When hexagonal Li2AsCl (P-6m2, No. 187) (at 2 GPa) is calculated with PBEsol (remark: doubtful), the DOS within ~0.2 eV of E_F is 0.089 states/eV per atom.
When WMoSe2Te2 (P-6m2) (+0.75% uniaxial strain along [1-100]) is calculated with LAK, the hole effective mass (harmonic mean over directions) is 0.990 m_0.
We ran PBEsol on rhombohedral Ni3SeO6 (R3, No. 146) (+0.5% biaxial strain in the (10-10) plane) (remark: not the ground state) and found that its magnetization M is 0.59 μB/atom.
When trigonal Rb2PtC2 (P-3m1, No. 164) (on the lattice of K2PtC2) is calculated with TPSS, the calculated bandgap is 1.30 eV.
When rhombohedral ordered AlP0.25As0.5Sb0.25 (R3m, No. 160) (-0.5% uniaxial strain along [0001]) is calculated with r2SCAN, the strain energy is 0.250 meV per atom and the uniaxial tensile stress (negative in compression) is -0.670 GPa.
We ran PBE on rhombohedral GaAl2B2N5 (R3m, No. 160) (-2.4% uniaxial strain along [0001]) and found that its ε_s is 11.3.
We ran SevenNet-0 (machine-learned potential) on rhombohedral RuAu4 (R-3m, No. 166) (+0.75% biaxial strain in the (0001) plane) and found that its strain energy is 1.215 meV per atom and its mean in-plane stress σ_∥ (positive = tensile) is 1.457 GPa.
We ran r2SCAN on forsterite (Mg2SiO4) (Pnma) (+1.6% uniaxial strain along [100], other dimensions held) and found that its average distance from each atom to its closest neighbor is 1.760 Å, its shortest bond length from Si to its first coordination sphere is 1.619 Å and its largest Si–ligand distance in the first coordination shell is 1.662 Å.
When a sheet of WNbTe4 is calculated with BLYP, the DOS within ~0.2 eV of E_F is 0.688 states/eV per atom.
We ran PBEsol on a sheet of In2GaSe3 (-1% uniaxial strain along a shortest lattice vector) and found that its hole effective mass (harmonic mean over directions) is 2.878 m_0, its strain energy is 0.634 meV per atom and its uniaxial stress (tension positive) is -0.576 N/m.
We ran optB88-vdW on cubic Sc3PbC (Pm-3m, No. 221) (-1.5% biaxial strain in the (001) plane) and found that its DOS within ~0.2 eV of E_F is 0.517 states/eV per atom.
When CuGaSTe (Aem2) is calculated with PBEsol, the a is 7.996 Å, the lattice parameter b is 7.967 Å, the c-axis lattice parameter is 11.33 Å, the theoretical density is 5.390 g/cm^3 and the average distance from each atom to its closest neighbor is 2.378 Å.
We ran rev-vdW-DF2 on MnPS3 (C2/m) (+1.8% shear strain between [010] and [100]) and found that its average distance from each atom to its closest neighbor is 2.147 Å, its shortest bond length from Mn to its first coordination sphere is 2.559 Å and its largest Mn–ligand distance in the first coordination shell is 2.584 Å.
We ran PBE on cubic Cs3Sb (Fm-3m) (+0.8% biaxial strain in the (110) plane) and found that its mean atomic volume is 51.7 Å^3/atom.
We ran PBE on orthorhombic HfTaMo2Si4 (Pmmm, No. 47) and found that its heat of formation is -0.20 eV/atom.
When tetragonal SrAu2As2 (P4/nmm, No. 129) is calculated with SevenNet-l3i5 (machine-learned potential), the heat of formation is -0.50 eV/atom.
We ran PBE on rhombohedral Na2Hf3Cl8 (R-3m, No. 166) and found that its DOS within ~0.4 eV of E_F is 0.354 states/eV per atom.
We ran PBEsol on orthorhombic WHf3O8 (Cmmm, No. 65) (remark: doubtful) and found that its DOS within ~0.4 eV of E_F is 0.516 states/eV per atom.
We ran LAK on tetragonal ordered Rb0.5Na0.5TaO3 (P4/mmm, No. 123) (on the lattice of KNaTa2O6) and found that its calculated bandgap is 2.83 eV.
As measured, Co (cubic close-packed (fcc), nanocrystalline, Fm-3m) has an ordered moment of 1.8 μB (film, 21.6 nm, for Co, 300 K, SQUID magnetometry). We ran PBEsol on Co (Fm-3m) (spins alternating (001) planes) and found that its DOS within ~0.4 eV of E_F is 2.172 states/eV per atom and its largest single-site spin moment (m_max) is 0.000 μ_B.
When orthorhombic NbRuCo2 (Pmm2, No. 25) is calculated with r2SCAN, the DOS within ~0.4 eV of E_F is 0.927 states/eV per atom.
When trigonal TiMoCN (P3m1, No. 156) is calculated with vdW-DF2 (remark: doubtful: it includes the strain energy of another functional's geometry), the heat of formation is -0.66 eV/atom.
We ran PBE on hexagonal WGe (P-6m2, No. 187) and found that its mean atomic volume is 16.1 Å^3/atom.
We ran rev-vdW-DF2 on pyrite-type RuS2 (Pa-3) (at 9 GPa) and found that its hole effective mass (harmonic mean over directions) is 0.910 m_0.
When triclinic PtPb3P2 (P1, No. 1) is calculated with PBEsol, the DOS within ~0.4 eV of E_F is 0.357 states/eV per atom.
We ran PBE on monoclinic ordered Ga0.5Al0.5N (Cm, No. 8) (-1.2% biaxial strain in the (100) plane) and found that its hole effective mass (harmonic mean over directions) is 0.652 m_0, its strain energy is 4.384 meV per atom and its mean in-plane stress σ_∥ (positive = tensile) is -5.318 GPa.
When monoclinic ordered Hf0.5Ti0.5NbN2 (P2/m, No. 10) (-0.75% biaxial strain in the (001) plane) is calculated with MACE-MPA-0 (machine-learned potential), the mean atomic volume is 10.8 Å^3/atom.
Measurements on unstrained MnAu (CsCl type, tetragonally distorted at room temperature, P4/mmm) find an ordered moment of 4.6 μB (for Mn, extrapolated to 0 K). We ran vdW-DF on cubic MnAu (Pm-3m, No. 221) (+0.5% uniaxial strain along [001]) and found that its DOS within ~0.4 eV of E_F is 0.623 states/eV per atom, its largest single-site spin moment (m_max) is 4.197 μ_B, its strain energy is 0.059 meV per atom and its uniaxial tensile stress (negative in compression) is 0.179 GPa.
When PdAgSn8 (C222) is calculated with MACE-MPA-0 (machine-learned potential), the incompressibility is 49 GPa.
When Fe2AuGa (P4/mmm) (on the lattice of Re2AuGa) is calculated with revPBE, the magnetization M is 1.29 μB/atom.
When tetragonal Zr10CrSb5 (I422, No. 97) (+2% uniaxial strain along [110], other dimensions held) is calculated with PET-OMAD-S (machine-learned potential), the strain energy is 5.013 meV per atom and the uniaxial tensile stress (negative in compression) is 3.724 GPa.
When monoclinic ordered CsAg2Cl2I0.5Br0.5 (Pm, No. 6) (-0.8% uniaxial strain along [001]) is calculated with PBEsol, the mean atomic volume is 30.9 Å^3/atom.